C15 CaRh2: theory against experiment

Lattice constant a: lab: 7.525 Å (experimental value quoted from Wood and Compton); 7.533 Å (powder); 7.51 Å (MgCu2 type) | calculated: DFT-r2SCAN 7.511 Å; DFT-PBE 7.563 Å